{"compound": "monoclinic mercurous nitrate", "space_group": "#4", "method": "DFT (r2SCAN)", "atomic volume [Å^3/atom]": 15.4, "lab value": "volume = 15.12 Å³/atom (diffraction)"}
{"compound": "tetragonal Ga2BiSb", "space_group": "#122", "method": "DFT-PBEsol", "total magnetic moment per atom [μB/atom]": 0.00}
{"compound": "tetragonal LiHg2AlSe4", "space_group": "#82", "method": "r²SCAN+rVV10", "atomic volume [Å^3/atom]": 25.5}
{"compound": "hexagonal Mg3Zn11", "space_group": "#187", "method": "DFT (r2SCAN)", "atomic volume [Å^3/atom]": 15.7}
{"compound": "hexagonal TmCuAl", "space_group": "#189", "method": "DFT (r2SCAN)", "remark": "4f moments left out", "total magnetic moment per atom [μB/atom]": 0.00, "lab value": "saturation moment per atom = 1.57 μB (Fe2P type, printed per rare-earth atom)"}
{"compound": "rhombohedral BiSb3Te6", "space_group": "#160", "method": "r²SCAN+rVV10", "bulk elastic modulus [GPa]": 31, "lab value": "BiSb3Te6 (alloy, R-3m): bulk modulus = 39 GPa (ultrasonic pulse-echo)"}
{"compound": "monoclinic Na3ErV2O8", "space_group": "#14", "method": "DFT (r2SCAN)", "remark": "4f moments left out", "total magnetic moment per atom [μB/atom]": 0.00}
{"compound": "L12 Pt3Sn", "method": "DFT (LDA)", "mass per unit volume [g cm⁻³]": 18.55, "formation energy with respect to competing phases [meV per atom]": -67, "DOS at the Fermi level [per eV per atom]": 0.31}
{"compound": "cubic ordered CdTe0.875Se0.125", "space_group": "#216", "system": "Be in an interstitial position", "method": "r²SCAN+rVV10, against HSE06's band edges", "donor energy level below the bottom of the conduction band [eV]": 0.05}
{"compound": "cubic Ni3Ga7(111) surface", "space_group": "#229", "system": "slab: large", "method": "DFT (r2SCAN)", "r2SCAN-calculated hydrogen adsorption energy ΔE_H [eV]": -0.21}
{"compound": "triclinic Mg8SnGe7As12P4", "space_group": "#1", "method": "r²SCANh", "bandgap calculated with spin–orbit coupling (SOC) [eV]": 1.87, "mass per unit volume [g cm⁻³]": 3.96, "formation energy with respect to competing phases [meV per atom]": 14}
{"compound": "monoclinic CsGaS3", "space_group": "#14", "method": "DFT (r2SCAN)", "total magnetic moment per atom [μB/atom]": 0.00}
{"compound": "hexagonal indium monotelluride", "space_group": "#194", "method": "hybrid DFT (HSE06)", "calculated E_g^dir [eV]": 1.08, "bandgap calculated with spin–orbit coupling (SOC) [eV]": 0.90, "lab value": "InTe (P63/mmc): band gap = 2.1 eV (film, 1 layer, scanning tunnelling spectroscopy), band gap = 1.8 eV (film, 2 layers, scanning tunnelling spectroscopy)"}
{"compound": "monoclinic sodium zirconate", "space_group": "#12", "method": "DFT (r2SCAN)", "bulk elastic modulus [GPa]": 92}
{"compound": "cubic Sb5Se8(311) surface", "space_group": "#216", "method": "DFT (r2SCAN)", "γ_surf [J/m^2]": 0.10}
{"compound": "tetragonal SrIr2Al9(112) surface", "space_group": "#141", "method": "DFT (r2SCAN)", "workfunction [eV]": 4.02}
{"compound": "chalcopyrite CdSiAs2", "space_group": "I-42d", "system": "(110) surface", "method": "the study of adsorption in HSE06 (starting from r²SCAN's structures)", "ΔE_H* (HSE06) [eV]": 0.01}
{"compound": "tetragonal ordered Ta0.5Nb0.5Al3", "space_group": "#123", "method": "DFT (r2SCAN)", "modulus of rigidity [GPa]": 115, "tensile modulus [GPa]": 271}
{"compound": "normal spinel magnesium indium sulfide(100) surface", "method": "DFT (r2SCAN)", "γ_surf [J/m^2]": 0.50}
{"compound": "trigonal Zr2NbC3", "space_group": "#164", "method": "DFT (r2SCAN)", "bulk elastic modulus [GPa]": 257}
{"compound": "Ga4SbP3", "space_group": "Amm2", "method": "r²SCAN+rVV10", "enthalpy of formation [eV per atom]": -0.37}
{"compound": "Ti2Se", "space_group": "Pnma", "method": "DFT (r2SCAN)", "bulk elastic modulus [GPa]": 136}
{"compound": "Ruddlesden-Popper Sr3Mo2O7", "system": "bands: r2scan, kelvin: 300", "method": "r²SCAN+DMFT on the frontier bands at 300 K", "single-axis instantaneous local moment (frontier-band DMFT) [Bohr magnetons]": 1.55}
{"compound": "HfZr2Ge2", "space_group": "P4/mbm", "system": "(201) surface", "method": "r²SCAN+rVV10", "γ_surf [J/m^2]": 2.10}